{"compound": "SbFeO₃", "space_group": "Pm", "method": "r²SCAN", "remark": "not the ground state", "net magnetization [μB per atom]": 1.00}
{"compound": "Ga5NAs4", "space_group": "I-4", "method": "HISS", "remark": "without LO-TO splitting", "highest-frequency Γ mode without LO–TO splitting [1/cm]": 557}
{"compound": "Al₅P₂AsSb₂", "space_group": "I4̄m2", "method": "GAM", "elastic modulus C33 [GPa]": 98.45, "elastic modulus C44 [GPa]": 48.43, "Hill-averaged Poisson ratio": 0.233, "Vickers hardness (empirical model) [GPa]": 6.006, "polycrystalline longitudinal elastic wave velocity vl [km/s]": 5.767, "isotropic aggregate VS [km/s]": 3.403}
{"compound": "NbZrCN", "space_group": "R3m", "method": "r2SCAN+rVV10", "volume per atom [Å3/atom]": 11.7}
{"compound": "Cd₂SnO₄", "space_group": "C2/m", "method": "r2SCAN+D3(BJ)-ATM", "hole effective mass (harmonic mean over directions) [m₀]": 1.609, "energy difference ΔE with respect to the Pbam phase [meV atom⁻¹]": 90.99}
{"compound": "Li₂AlGaSe₄", "space_group": "I4̄", "method": "HSE06", "K0 [GPa]": 40}
{"compound": "RbGaH", "space_group": "R-3m", "method": "PBEsol", "K0 [GPa]": 17}
{"compound": "Sr3CaSe8", "space_group": "P2", "method": "SCAN", "remark": "doubtful: it includes the strain energy of another functional's geometry", "alloy formation enthalpy from the C2/c parent compounds SrSe₂ and CaSe₂ [meV atom⁻¹]": 3.768}
{"compound": "CaB2Se4", "space_group": "Cccm", "method": "rev-vdW-DF2", "theoretical band gap Eg [eV]": 1.43}
{"compound": "BeHg₃Se₂Te₂", "space_group": "Cmm2", "method": "revPBE0", "theoretical Eg^dir [eV]": 1.554}
{"compound": "Sr₄Te₃", "space_group": "R3̄m", "method": "r²SCAN", "remark": "without LO-TO splitting", "highest-frequency Γ mode without LO–TO splitting [1/cm]": 151}
{"compound": "WAl", "space_group": "Pmma", "system": "at the lattice parameters of WIr", "method": "HISS", "theoretical band gap Eg [eV]": 0.00}
{"compound": "NiPt", "space_group": "R3̄m", "system": "at the lattice parameters of RuPt", "method": "PBEsol", "DOS within ~0.2 eV of EF [states/eV per atom]": 1.631, "average Fermi velocity [10⁵ m/s]": 2.869, "spin polarization ratio near the Fermi energy [%]": -68.56, "maximum local spin moment [μ_B]": 0.848, "experimental value": "unstrained Ni0.5Pt0.5 (alloy, Fm-3m): ordered moment 0.28 μB (for Ni, magnetic diffuse neutron scattering)"}
{"compound": "Cs₃KRb₂Au₃Br₃", "space_group": "Cm", "method": "PBEsol", "remark": "doubtful", "hole effective mass (harmonic mean over directions) [m₀]": 4.674}
{"compound": "Ag₅Pt", "space_group": "Cmmm", "method": "HSE06", "DOS within ~0.2 eV of EF [states/eV per atom]": 0.221}
{"compound": "CuSbS", "space_group": "Pmn2₁", "method": "PBEsol", "E_form [eV per atom]": -0.15}